Calculated properties

When Sc₂PbTiO₆ [R3, #146] (biaxial ε∥ = +3.6%, (0001) plane) is calculated with hybrid DFT (HSE06), the calculated VBM–CBM gap is 3.59 eV. We ran DFT-PBEsol on BaAg₂PtAu [I4mm, #107] (fixed BaMg₂PtAu cell) and found that its calculated VBM–CBM gap is 0.00 eV. We ran DSH on Rb₃TaSeTe₃ [R3m, #160] and found that its calculated VBM–CBM gap is 2.99 eV. We ran AK13 on Sc₇InO₁₂ [Pm, #6] and found that its calculated VBM–CBM gap is 3.38 eV. When PtSe₂ [R3̄m, #166] is calculated with HSE12s, the calculated VBM–CBM gap is 0.47 eV. In the lab, PtSe2 (1T, P-3m1) shows a band gap of 0.62 eV (film, bilayer, scanning tunneling spectroscopy). When GeNb2GaSb2 [P-4m2] is calculated with hybrid DFT (HSE06), the calculated VBM–CBM gap is 0.00 eV. We ran DFT-PBEsol on Cd4ZnTe5 [I-4m2] and found that its calculated VBM–CBM gap is 0.70 eV. In experiments on Cd4ZnTe5 (alloy, F-43m), the band gap is 1.57 eV (300 K, optical transmission cut-on). We ran MS1 on Mg₂HfZr₇Zn₂ [I4mm, #107] and found that its calculated VBM–CBM gap is 0.00 eV.